Computed values

Q: What does PBEsol+SOC give for anti-K2NiF4-type Sr$_{4}$Sb$_{2}$O?
A: The average electron effective mass is 0.19 m_0.

Task: estimate the evGW0@PBEsol result for chalcopyrite MgSiN2 (I-42d) (at 20 GPa).
Answer: calculated E$_{gap}$ 5.17 eV
In experiments on MgSiN2 (Pna21) at ambient pressure, the band gap is 5.6 eV (X-ray emission and absorption).

Task: estimate the HSE06 result for Zn$_{4}$NiAu (#123).
Answer: calculated E$_{gap}$ 0.00 eV

Task: estimate the PBEsol result for BaW$_{2}$Se$_{6}$ (#12) (remark: doubtful).
Answer: hole effective mass (harmonic mean over directions) 0.338 m_0

Q: What does LDA give for Cd$_{3}$S$_{2}$Se (#71) (external pressure of 0.5 GPa)?
A: The mean atomic volume is 20.0 Å³/atom.

Q: What does r2SCAN+D3(BJ)-ATM give for chalcopyrite magnesium silicon arsenide (#122) (remark: without LO-TO splitting)?
A: The highest optical phonon frequency at Γ is 398 1/cm.

Task: estimate the HSE06 result for CdZn3TeSe3 (Pm).
Answer: a 5.919 Å, lattice parameter b 4.184 Å, unit cell dimension c 8.376 Å, crystal density 5.388 g/cm^3, mean distance to the closest neighbouring atom 2.522 Å and lattice parameter β (conventional cell) 90.19 °

Task: estimate the PET-OMat-S (machine-learned potential) result for chalcopyrite zinc tin phosphide (under uniaxial strain of -3% in the [110] direction).
Answer: mean phonon thermal conductivity κ$_{ph}$ at a temperature of 300 K 35.66 W m-1 K-1, κ$_{L}$ (⊥ c, 300 K) 34.62 W m-1 K-1, c-axis component of the lattice thermal conductivity tensor at 300 K 37.75 W m-1 K-1 and mean κ$_{lat}$ of the monoisotopic crystal at T = 300 K 40.80 W m-1 K-1
Experiment gives unstrained ZnSnP2 (I-42d) a thermal conductivity of 4.2 W/(m K) (polycrystal, 300 K, flash thermal diffusivity).

Q: What does AK13 give for boron nitride (#42)?
A: The calculated minimum vertical band gap is 5.335 eV.
As measured, BN (hexagonal (layered), P63/mmc) has a smallest direct gap of 6.42 eV (film, 300 K, photocurrent excitation spectroscopy).

Q: What does PBEsol give for Co$_{3}$Ge (#221)?
A: The net magnetic moment μ is 0.68 μB/atom.

Q: What does HSE06 give for SrCd$_{2}$AgZn (#42)?
A: The calculated E$_{gap}$ is 0.00 eV.

Q: What does TASK give for CsGaTe2 (C2)?
A: The average electron effective mass is 1.43 m_0.